First-principles data

Y4Au3Al (Pmm2, no. 25), point defect Cu_{Au} (site 1 of 3), 1 out of 12
functional: HSE06
density of states within about 0.4 eV of the Fermi level: 0.638 states/eV per atom

strontium titanate (R-3, no. 148)
functional: HSE06
calculated smallest direct gap: 5.450 eV
experimental value: SrTiO3 (cubic perovskite, Pm-3m): smallest direct gap = 3.77 eV (single crystal, 300 K, spectroscopic ellipsometry)

Hf4Sb2AsP (P-3m1), neutral As-on-Sb antisite, 32-atom cell, from the pure elements
functional: HSE06
remark: doubtful: it includes the strain energy of another functional's geometry
formation energy: -0.69 eV

CaYZn4 (Immm, no. 71), neutral point defect V_{Ca}, 24-atom supercell, elemental reference states
functional: vdW-DF-cx
remark: doubtful: it includes the strain energy of another functional's geometry
formation energy: 3.36 eV